DFT results

Calculations on CuMnO₂ (P1̄) with mBJ yield a calculated energy band gap of 1.22 eV. Calculations on ScLuO₃ (P3m1) (+1.6% biaxial strain in the (0001) plane) with PBE yield an E(ε) − E(0) of 5.323 meV atom⁻¹ and an average in-plane stress (σ_xx + σ_yy)/2 (tensile > 0) of 4.251 GPa. With r²SCAN, we obtain for ordered ZnSi₀.₅Ge₀.₅As₂ (Pc) an average of the 4 shortest interatomic distances from the As site of 2.429 Å. Calculations on LuInO₃ (C2/m) with HSE03 yield a calculated lowest direct bandgap of 3.988 eV. With PET-OMAD-S (machine-learned potential), we obtain for Hf₃NbAlSi₃ (Pm) a V/N of 16.8 A^3/atom. With SevenNet-0 (machine-learned potential), we obtain for C15 ZrMn₂ (Fd3̄m) a bulk modulus of 173 GPa. In the lab, ZrMn2 (P63/mmc) shows a bulk modulus of 150 GPa (powder, high-pressure X-ray diffraction). With r²SCAN, we obtain for Sn₄Ge₇Si (P3m1) a cell parameter a of 4.201 Å, a c of 20.83 Å, a crystallographic density D_x of 5.275 g/cm³, a mean nearest-neighbor separation of 2.526 Å, a distance from tin to the closest atom in its first coordination shell of 2.588 Å and a longest Sn–neighbour distance in the first coordination sphere of 2.836 Å. With BLYP, we obtain for gamma-CuBr (+1.6% uniaxial strain along [110]) (remark: without LO-TO splitting) a highest phonon wavenumber at q = 0 (without LO–TO splitting) of 106 cm-1. Experiment gives unstrained CuBr (F-43m) a highest zone-centre phonon of 138 cm⁻¹ (single crystal, 80 K, Raman). With SevenNet-0 (machine-learned potential), we obtain for ordered NiGe₀.₄Si₀.₆ (P4/mmm) (remark: doubtful: it relaxed to a cell whose proportions differ from the given one's by over 8%; without LO-TO splitting) a highest phonon wavenumber at q = 0 (without LO–TO splitting) of 331 cm-1. Calculations on TaTiSi2 (Cmmm) (-0.8% biaxial strain in the (010) plane) with LDA yield a cell parameter a of 3.482 Å, a b lattice parameter of 4.481 Å, a c of 7.385 Å, a crystallographic density D_x of 8.213 g/cm³, a mean nearest-neighbor separation of 2.518 Å and a distance from silicon to the closest atom in its first coordination shell of 2.497 Å. With PBE, we obtain for Y2Fe5Ni5 (Amm2) a cell parameter a of 8.030 Å, a b lattice parameter of 4.853 Å, a c of 8.734 Å, a crystallographic density D_x of 7.322 g/cm³, a mean nearest-neighbor separation of 2.505 Å and a distance from yttrium to the closest atom in its first coordination shell of 2.825 Å. With PBE, we obtain for KNiP₃O₉ (R3) (+0.75% biaxial strain in the (11-20) plane) a magnetic moment per atom of 0.14 Bohr magnetons per atom. With r2SCAN+D4, we obtain for a two-dimensional (2D) nanosheet of InS (+1.6% uniaxial strain in its plane, at right angles to a shortest lattice vector) a conduction band minimum below the vacuum level of 4.56 eV. Calculations on Cu₂CdSnTe₄ (I4̄2m) (at 1.5 GPa) with PET-OMAD-S (machine-learned potential) yield a V/N of 28.7 A^3/atom. With revPBE, we obtain for Pb₃Ti₂SiO₉ (P4/mmm) a calculated energy band gap of 1.24 eV. Calculations on a sheet of GeS with HSE06@PBE yield a calculated lowest direct bandgap of 1.724 eV.